DFT results

| Compound | Symmetry | System | Functional | Remark | Result | experimental value |
|---|---|---|---|---|---|---|
| Lu2Ni2In(100) surface | P4/mbm, no. 127 | t_film = 7.2 Å | DFT-HSE06 | doubtful | density of states N(E) averaged over approximately E_F ± 0.2 eV 0.465 states/eV per atom | - |
| RbAgInCl6 | C2 | (100) surface, 10.4 Å film | DFT-PBEsol | - | vacuum work function 6.30 eV | - |
| MgZrGe2O7 | C2, no. 5 | neutral oxygen interstitial, vs. pure elements, 33 atoms/cell | DFT-HSE06 | - | formation enthalpy 2.92 eV | - |
| ordered Ta0.5Nb0.5Ru2Rh | Pmm2, no. 25 | neutral ruthenium vacancy defect (site 4 of 4), calculated in a cell of 32 atoms | r²SCAN+SOC | - | density of states N(E) averaged over approximately E_F ± 0.4 eV 0.915 states/eV per atom | - |
| rhombohedral double perovskite Ba2BiTaO6 | - | indium replacing bismuth, substituted fraction x = 1/4 | DFT-HSE06 | doubtful: it includes the strain energy of another functional's geometry | substitution energy -1.58 eV | - |
| Ta2NbWS8 | P3m1, no. 156 | - | DFT-HSE06 | - | density of states N(E) averaged over approximately E_F ± 0.4 eV 0.428 states/eV per atom | - |
| Ca2PtAu | Fm-3m, no. 225 | sodium replacing calcium, substituted fraction x = 1/16 | DFT-r2SCAN | - | lattice parameter along the a axis 7.057 Å; average distance from the dopant site to its 8 nearest neighbors 3.101 Å; atomic volume change ΔΩ/Ω_0 -0.436 % | - |
| Ti3Se4 | P6_3/m, no. 176 | gallium replacing titanium, with 16.7% gallium | DFT (LDA) | - | density of states N(E) averaged over approximately E_F ± 0.4 eV 0.663 states/eV per atom | - |
| Mg3Sc4Ru | P4/mmm, no. 123 | - | DFT-PBEsol | - | lowest ω_opt(Γ) (< 0 if imaginary) 69.30 1/cm | - |
| AuAg6Zn2 | C2/m | (110) surface, 11.4 Å film | HISS | doubtful: it includes the strain energy of another functional's geometry | surface formation energy 0.99 J/m^2 | - |
| beta-Al2TiO5 | Cmcm | Cr substituting for Ti, 1 in 6 | DFT-r2SCAN | - | total spin moment m_s of the cell 2 μB; maximum local spin moment 1.708 μB | - |
| ordered Mg0.5Cd0.5S(010) surface | Pmc2_1, no. 26 | t_film = 14.1 Å | BEEF-vdW | doubtful: it includes the strain energy of another functional's geometry | surface formation energy 0.44 J/m^2 | - |
| Ta2CrS6 | P-31m | - | rev-vdW-DF2 | - | total magnetic moment per atom 0.22 Bohr magnetons per atom | - |
| NbFeNi2(100) surface | I4/mmm, no. 139 | t_film = 9.0 Å | DFT-HSE06 | - | calculated VBM–CBM gap 0.00 eV | - |
| Rb2ReCl6 | Fm-3m | (111) surface, 17.2 Å film | DFT-r2SCAN | not the ground state | ionisation energy 5.80 eV | - |
| HgCN2 | P2_1/c, no. 14 | - | r²SCAN+rVV10 | - | lattice parameter along the a axis 5.481 Å; lattice constant b 6.994 Å; c 6.723 Å | a = 5.552 Å (diffraction by Liu et al., on the paper's own axes) |